Calculated properties

Ni3Co3Cu2 in #99 by EAM (force field) (remark: without LO-TO splitting) → top optical phonon 310 cm-1
PbBr2 in #64, +1% isotropic strain within the (001) plane by rev-vdW-DF2 (remark: without LO-TO splitting) → top optical phonon 141 cm-1
α2-GaTi3, +0.75% isotropic strain within the (0001) plane by r²SCAN (remark: without LO-TO splitting) → top optical phonon 291 cm-1
rutile-type CoF2 by MACE-MPA-0 (machine-learned potential) (remark: without LO-TO splitting) → top optical phonon 409 cm-1
SnHfO4 in #65, +3% axial strain along [100] at fixed cross-section by PBE (remark: without LO-TO splitting) → top optical phonon 711 cm-1
SiGe in #225, fixed SiSn cell by revPBE (remark: without LO-TO splitting) → top optical phonon 49 cm-1; vs measured: Si0.5Ge0.5 (diamond-type random alloy, Fd-3m): highest zone-centre phonon = 490 cm⁻¹ (film, 300 K, Raman scattering)
NbHf2FeO8 in #35 by PET-OMat-S (machine-learned potential) (remark: without LO-TO splitting) → top optical phonon 782 cm-1
NbHfSi2 in #26 by PET-OMAD-S (machine-learned potential) (remark: without LO-TO splitting) → top optical phonon 419 cm-1
SnPbNa2O4 in #187 by SevenNet-l3i5 (machine-learned potential) (remark: without LO-TO splitting) → top optical phonon 574 cm-1
Cu7AuO4 in #10 by MACE-MPA-0+D3(BJ) (machine-learned potential) (remark: doubtful: it relaxed to a cell whose proportions differ from the given one's by over 8%; without LO-TO splitting) → top optical phonon 626 cm-1
Hg5SeTe4 in Imm2 by Stillinger-Weber (force field) (remark: without LO-TO splitting) → top optical phonon 202 cm-1
wurtzite InN, +1.5% isotropic strain within the (0001) plane by PBEsol (remark: without LO-TO splitting) → top optical phonon 547 cm-1; vs measured: InN (F-43m): highest zone-centre phonon = 457 cm⁻¹ (film, Raman scattering)
HfSeO, ultrathin sheet by CHGNet 0.3.0+D3(BJ) (machine-learned potential) (remark: without LO-TO splitting) → top optical phonon 372 cm-1
InBi2N3 in #164 by PET-OMat-S (machine-learned potential) (remark: without LO-TO splitting) → top optical phonon 415 cm-1
TiO2 in #180, applied [1-100]–[11-20] shear of +3% by PBEsol (remark: without LO-TO splitting) → top optical phonon 979 cm-1; vs measured: unstrained TiO2 (rutile, P42/mnm): highest zone-centre phonon = 826 cm⁻¹ (Raman-active B2g mode)
L12 PtNi3 in #221 by PET-OMat-S (machine-learned potential) (remark: without LO-TO splitting) → top optical phonon 255 cm-1